First-principles data

SrZn2N2 (P2/m); LDA; theoretical band-gap energy 0.00 eV [experimental value: SrZn2N2 (P-3m1): band gap = 1.6 eV (powder)]
WMo₂ReS₈ (P-6m2, No. 187), +3% uniaxial deformation along [11-20]; GFN1-xTB (tight binding); theoretical band-gap energy 0.00 eV
AuAg₁₂In₃ (Pmmm, No. 47), uniaxial ε_[010] = +1.6%, ε⊥ = 0; LAK; theoretical band-gap energy 0.00 eV
MgCoTi₂O₆ (R3, No. 146), +2.4% uniaxial deformation along [1-100]; PBE; theoretical band-gap energy 0.50 eV
InGa2B2P5 (I-4m2), +1% biaxial strain in the (001) plane; rev-vdW-DF2; theoretical band-gap energy 0.45 eV
ordered Hg₀.₅Zn₀.₅Se (P3m1, No. 156), external pressure of 4.5 GPa; SCAN; theoretical band-gap energy 0.00 eV
InGaAlP₃ (P3m1, No. 156), +2% (0001) biaxial strain; AM05; theoretical band-gap energy 0.99 eV
GeSiO4 (I41md), +1% uniaxial strain along [110]; HSE06@PBE; theoretical band-gap energy 4.97 eV
Cd₇Sn (P4/mmm, No. 123); LDA; theoretical band-gap energy 0.00 eV
Be₃CdO₄ (Amm2, No. 38); HSEsol; theoretical band-gap energy 3.73 eV
In2AlGaP3As (Amm2); HSE06; theoretical band-gap energy 1.59 eV
Hf3Si3N8 (R3), +2.25% uniaxial strain along [0001], other dimensions held; HSE06@PBE; theoretical band-gap energy 3.97 eV
PbY₂Ta₂O₉ (I4/mmm, No. 139), external pressure of 4 GPa; vdW-DF-cx; theoretical band-gap energy 1.93 eV
ordered In₀.₂₅Al₀.₇₅Sb (Pmm2, No. 25); HSE06@PBE; theoretical band-gap energy 1.39 eV
TiFeAs (P-62m, No. 189); PBE; theoretical band-gap energy 0.00 eV
Cu₂TlSe₂ (I4/mmm, No. 139), fixed Ag₂TlSe₂ cell; TPSS; theoretical band-gap energy 0.00 eV